Simulation summary

At the r²SCAN level, orthorhombic PdPtSe₄ [#29] shows a calculated band gap of 0.0 eV. According to PET-OMAD-S (machine-learned potential), Nb2Ga [I4/mmm] has a shear modulus (Hill average) of 53.07 GPa, a Young's modulus (Hill average) of 142.5 GPa, an elastic constant C11 of 211.5 GPa, an elastic constant C12 of 155.9 GPa, an elastic constant C13 of 97.99 GPa and an elastic constant C33 of 231.8 GPa. At the r2SCAN0 level, monoclinic SiO₂ [#9] (+1.5% biaxial strain in the (001) plane) shows a calculated smallest direct gap of 8.412 eV. When unstrained SiO2 (P42/mnm) is measured, the optical gap is 8.75 eV (single crystal, 290 K, optical absorption threshold). At the r²SCAN level, trigonal TlRhCrO₆ [#149] (remark: doubtful) shows a density of states within about 0.2 eV of the Fermi level of 0.419 states/eV per atom and a largest spin moment on one atom of 1.982 μB. According to mBEEF, cubic NpP [#221] has a volume of 19 Å³/atom. According to r2SCAN+rVV10, Ni2Si [Pnma] (-0.75% biaxial strain in the (100) plane) has a volume of 11 Å³/atom. Experimentally, unstrained Ni2Si (Pnma) has a volume of 10.92 Å³/atom (diffraction). According to GGA-PBEsol, orthorhombic Fe₃CoPt₂Ni₂ [#47] has a density of states within about 0.2 eV of the Fermi level of 0.777 states/eV per atom, a spin polarisation near the Fermi level of -40.51 % and a largest spin moment on one atom of 2.792 μB. At the PET-MAD-S 1.6 (machine-learned potential) level, orthorhombic HfWTi₂Si₄ [#25] (at 9 GPa) shows a volume of 15 Å³/atom. At the BEEF-vdW level, cubic Co₇Cu [#225] (on the lattice of Pd7Cu) shows an elastic constant C44 of 29.70 GPa, a largest spin moment on one atom of 1.949 μB, a Poisson's ratio (Hill average) of 0.114, a longitudinal speed of sound in a polycrystal of 2.433 km/s, a transverse speed of sound in a polycrystal of 1.607 km/s and an elastic Debye temperature of 210.5 K. According to HSE, CuAgGa4As2Te4 [C222] (at 8 GPa) has a longest distance from Ga to its first shell of neighbours of 2.555 Å and a change in volume of -10.62 %. At the r²SCAN level, orthorhombic Ca₈Zn₆CdGa [#65] (remark: doubtful: the k-mesh, or the interpolation on it, may be too coarse) shows a lattice constant a of 7.385 Å, a lattice constant b of 14.72 Å and a lattice constant c of 7.309 Å. At the SCAN level, trigonal CrV₂WN₄ [#156] (P3m1 order with 14% unlike pairs) (remark: doubtful: it includes the strain energy of another functional's geometry) shows a formation energy of -0.9 eV/atom.